crystal	space group	system	functional	remark	electron work function [eV]	expt.
LaCu2Si2	I4/mmm	(100) facet, 4.2 Å film	DFT-PBEsol	-	3.60	-
antimony	-	slab cut parallel to the (0001) plane, about 7 Å thick, with Bi for the outermost Sb	DFT-PBEsol	doubtful	3.75	-
Rb2PdTe2	Immm	(100) facet, 7.9 Å film	rev-vdW-DF2	-	3.03	-
ε-titanium dihydride	I4/mmm	(101) facet, 5.0 Å film	DFT (LDA)	-	4.50	-
La3Sc	Imm2	(100) facet, 3.6 Å film	AM05	-	1.75	-
BaMn2P2	-	slab cut parallel to the (101) plane, about 7 Å thick	WC	-	3.97	-
rock-salt scandium mononitride	-	(001) facet, 13.4 Å film	DFT-PBEsol	-	3.58	-
ordered TaAs0.5P0.5	Imm2	(010) facet, 5.1 Å film	DFT-PBEsol	-	4.58	-
GeSSe	P3m1	2D slab, 3 layers	DFT (LDA)	doubtful	5.75	-
gallium(II) selenide	-	V_Ga^0 in a sheet, 36-atom cell	DFT-PBEsol	-	5.66	-
ordered W0.5Mo0.5Si2	Cmme	(110) facet, 5.9 Å film	DFT-PBE	-	4.82	-
Sc2Y	R-3m	(11-20) facet, 5.0 Å film	DFT-PBEsol	-	3.01	-
CoPd	P-6m2	(11-20) facet, 6.6 Å film	DFT-PBEsol	-	4.66	-
GST124	R3m	2D slab, 2 layers	rev-vdW-DF2	doubtful	5.29	-
AuCu3-type YIn3	Pm-3m	(111) surface, 10.5 Å film	DFT (LDA)	-	4.23	-
MnGaGe	P4/nmm	(001) facet, 17.6 Å film	DFT-PBEsol	-	4.81	-
C	R-3m	sheet, 3 layers	DFT (r2SCAN)	-	4.34	C (graphene, P63/mmc): work function = 4.6 eV (monolayer)
Pt2STe	R3m	sheet, 3 layers	DFT (LDA)	doubtful	4.83	-
Hf2TiSe6	R-3	2D slab, 2 layers	PW91	-	5.34	-
Ag3Al	Pmmn	(100) facet, 9.2 Å film	DFT (LDA)	-	4.84	-
Pb2Si	Imm2	(010) facet, 6.9 Å film	MS2	doubtful: the cells may differ in a second way, such as a distortion that only some of them made, so their differences needn't come from the stated change	3.87	-
ordered Na0.5Li0.5TiO2	C2/m	(010) facet, 4.4 Å film	DFT-PBEsol	-	2.52	-
TiNbSi2	Immm	(010) surface, 4.5 Å film	rev-vdW-DF2	-	3.96	-
rhombohedral Bi	R-3m	(10-11) surface, 11.3 Å film	DFT (LDA)	doubtful	4.57	Bi (α-As type, R-3m): work function = 4.3 eV